Crystal  Space group  Case  Functional  Remark  Result  experiment
Hf2ZrCN2  I4/mmm  -  PBE  -  density of states within about 0.4 eV of the Fermi level 0.229 states/eV per atom  -
TiTaNbC3  P3m1  neutral vacancy on the Nb sublattice (V_Nb), 24-atom host supercell  PBEsol  -  density of states within about 0.4 eV of the Fermi level 0.270 states/eV per atom  -
TiFe6Ge6  P6/mmm  -  WC  -  density of states within about 0.4 eV of the Fermi level 0.829 states/eV per atom; spin polarisation near the Fermi level -16.50 %; largest spin moment on one atom 2.005 μB  ordered moment = 1.68 μB (for Fe, 2 K, powder neutron diffraction)
vanadium(IV) selenide (VSe2)  -  Br-for-Se substitution (Br_Se) in a sheet, 4.17% Br-doped  WC  -  density of states within about 0.4 eV of the Fermi level 0.625 states/eV per atom; spin polarisation near the Fermi level 5.93 %; net spin moment of the cell 6.118 μB  -
MoCr3O8  Pm  -  PBE  -  density of states within about 0.4 eV of the Fermi level 0.371 states/eV per atom; spin polarisation near the Fermi level 68.82 %; largest spin moment on one atom 2.058 μB  -
ordered Hf0.8Ti0.2N  I4/mmm  neutral vacancy on the N sublattice (V_N) (next to 6 Hf), 50-atom host supercell  PBEsol  -  density of states within about 0.4 eV of the Fermi level 0.341 states/eV per atom  -
Ti2HfCN2  P-3m1  -  LDA  -  density of states within about 0.4 eV of the Fermi level 0.316 states/eV per atom  -
PaPt3  P63/mmc  Hf-for-Pa substitution (Hf_Pa), substitution level 1/6  PBEsol  -  density of states within about 0.4 eV of the Fermi level 0.503 states/eV per atom  -
ZrWC  P3m1  -  LDA  -  density of states within about 0.4 eV of the Fermi level 0.597 states/eV per atom  -
CaNiH3  R-3m  Mg-for-Ca substitution (Mg_Ca), substitution level 1/7  PBEsol  -  density of states within about 0.4 eV of the Fermi level 0.161 states/eV per atom  -
manganese diboride (MnB2)  P6/mmm  neutral vacancy on the B sublattice (V_B), 24-atom host supercell  r2SCAN  not the ground state  density of states within about 0.4 eV of the Fermi level 0.332 states/eV per atom; spin polarisation near the Fermi level 1.01 %; net spin moment of the cell 18.39 μB; largest spin moment on one atom 2.465 μB  -
ordered Hf0.5Zr0.5W2  F-43m  -  optB88-vdW  -  density of states within about 0.4 eV of the Fermi level 0.497 states/eV per atom  -
Hf4CN2  Cmme  neutral C-on-N antisite (site 2 of 2), 28-atom cell  r2SCAN  -  density of states within about 0.4 eV of the Fermi level 0.445 states/eV per atom  -
TiSTe  P3m1  -  PBE+D3(BJ)  -  density of states within about 0.4 eV of the Fermi level 0.438 states/eV per atom  -
PtCuAl4  R-3m  Ge-for-Al substitution (Ge_Al) (4-fold site), substitution level 1/16  LDA  -  density of states within about 0.4 eV of the Fermi level 0.330 states/eV per atom  -
Pt3GeSi  Cmcm  Sn substituting for Ge, 1 in 6  PBEsol  -  density of states within about 0.4 eV of the Fermi level 0.316 states/eV per atom  -
ordered ZrAs1.25P0.75  Pm  Sb-for-As substitution (Sb_As) (site 3 of 5), 20% Sb-doped  PBEsol  -  density of states within about 0.4 eV of the Fermi level 0.199 states/eV per atom  -
Mn2PtNi5  P4/mmm  neutral vacancy on the Pt sublattice (V_Pt), 32-atom host supercell  r²SCAN+rVV10  doubtful  density of states within about 0.4 eV of the Fermi level 0.663 states/eV per atom; spin polarisation near the Fermi level -31.82 %  -
Au2PbP2  Cmcm  neutral vacancy on the Au sublattice (V_Au) (2-fold site), 30-atom host supercell  LDA  -  density of states within about 0.4 eV of the Fermi level 0.316 states/eV per atom  -
Si7C3Ge4  Imm2  -  r2SCAN  -  density of states within about 0.4 eV of the Fermi level 0.085 states/eV per atom  -
RuIr  R-3m  Ag-for-Ir substitution (Ag_Ir), substitution level 1/16  PBE  -  density of states within about 0.4 eV of the Fermi level 1.009 states/eV per atom  -
NbWS4  P-6m2  P-for-S substitution (P_S) (next to 3 W), substitution level 1/16  PBE  doubtful  density of states within about 0.4 eV of the Fermi level 0.465 states/eV per atom  -
C14 Laves phase ZrRu2  -  neutral vacancy on the Ru sublattice (V_Ru) (site 2 of 2), 36-atom host supercell  r2SCAN  -  density of states within about 0.4 eV of the Fermi level 0.942 states/eV per atom  -
TiSe  Pnma  neutral Ti-on-Se antisite, 32-atom cell  GFN1-xTB (tight binding)  -  density of states within about 0.4 eV of the Fermi level 3.057 states/eV per atom  -